DFT results

At the DFT (PBEsol) level, Mo6PbS8 (space group R-3) (-1.5% biaxial strain in the (0001) plane) shows a lattice constant a of 8.950 Å, a lattice constant c of 11.54 Å, a density of 6.466 g/cm³, a mean distance to the nearest neighbour of 2.420 Å, a shortest distance from Mo to its first shell of neighbours of 2.371 Å and a longest distance from Mo to its first shell of neighbours of 2.763 Å. Measurements on unstrained Mo6PbS8 (R-3) find a = 9.198, c = 11.442 Å (diffraction). Measurements on unstrained Mo6PbS8 (Chevrel, R-3) find a density of 6.18 g/cm³.

At the DFT (PBE) level, V₂CN (space group R-3m, No. 166) (at the lattice parameters of Ti₂CN) shows a density of states within about 0.2 eV of the Fermi level of 0.603 states/eV per atom and a mean Fermi velocity of 3.327 10⁵ m/s.

According to PBE0@PBE, BaSrCaMgSi₂O₈ (space group P3m1, No. 156) (uniaxial [0001] strain of +3%) has a calculated band gap of 7.01 eV.

At the PET-OMat-S (machine-learned potential) level, ζ′-Au₅Sn ((0001) in-plane biaxial strain of -0.75%) shows an energy relative to the unstrained cell of 0.587 meV/atom and a mean in-plane stress, positive in tension of -0.690 GPa.

At the vdW-DF level, Li₂FeO₃ (space group C2/m, No. 12) ((001) in-plane biaxial strain of +2%) shows a net moment of 0.33 μB/atom.

At the PBE0@PBE level, PbBiO2Cl (space group Cmcm) shows a calculated smallest direct gap of 3.610 eV. In experiments on it, the optical gap is 2.45 eV (at an unstated temperature, by diffuse reflectance, on a powder).

According to optB88-vdW, δ-TaN has a density of states within about 0.2 eV of the Fermi level of 0.377 states/eV per atom and a mean Fermi velocity of 10.14 10⁵ m/s.

According to PET-MAD-S 1.6 (machine-learned potential), BiGa2N3 (space group Cm) has a lowest optical phonon at the zone centre (negative if imaginary) of 75.07 cm⁻¹.